DFT results

HSE06@PBE run on HfZrSi₂O₈ [I4̄m2] finished: calculated largest eigenvalue gap in the neighborhood of the Fermi level = 6.951 eV, calculated occupied-unoccupied gap = 6.951 eV
PBE run on trirutile-type magnesium tantalate, Zr substitutional on Ta, dopant: Zr, 12.5% finished: calculated largest eigenvalue gap in the neighborhood of the Fermi level = 3.132 eV, calculated occupied-unoccupied gap = 0.000 eV [measured: MgTa2O6 (P42/mnm): optical gap = 4.28 eV (at an unstated temperature, from the absorption edge in transmission, on a single crystal)]
vdW-DF-cx run on ordered Ge₀.₂₅Si₀.₇₅ [Cm] finished: calculated largest eigenvalue gap in the neighborhood of the Fermi level = 0.311 eV, calculated occupied-unoccupied gap = 0.311 eV
LDA run on Hf2S3Se, neutral Hf vacancy (next to 5 S and 1 Se) in a sheet, 36-atom cell finished: calculated largest eigenvalue gap in the neighborhood of the Fermi level = 1.294 eV, calculated occupied-unoccupied gap = 1.294 eV
PBEsol run on Sr₂TlAsI₂ [P6̄m2], neutral As-on-Tl antisite, +0.75% biaxial epitaxial strain on (0001) (ordered-phase indexing), 24-atom simulation cell (remark: doubtful: the moment doesn't fit the electron count, so bands are partly filled on this k-mesh) finished: calculated largest eigenvalue gap in the neighborhood of the Fermi level = 0.259 eV, calculated occupied-unoccupied gap = 0.000 eV
mBJ run on ordered Ge₀.₅Si₀.₅O₂ [C222₁] finished: calculated largest eigenvalue gap in the neighborhood of the Fermi level = 7.174 eV, calculated occupied-unoccupied gap = 7.174 eV
MS2 run on YAl₃N₄ [Cm], C substitutional on N (site 3 of 8), dopant: C, 12.5% finished: calculated largest eigenvalue gap in the neighborhood of the Fermi level = 1.343 eV, calculated occupied-unoccupied gap = 0.394 eV
HSE06 run on Mg₇Ge₇C₂N₁₂ [P1̄], near configuration (remark: doubtful) finished: calculated largest eigenvalue gap in the neighborhood of the Fermi level = 1.828 eV